Simulation summary

- Ba2NiTeO6 (Fm-3m): DFT (r2SCAN) volume 13 Å³ per atom; vs observed: Ba2NiTeO6 (R-3m): volume 13.87 Å³/atom (diffraction)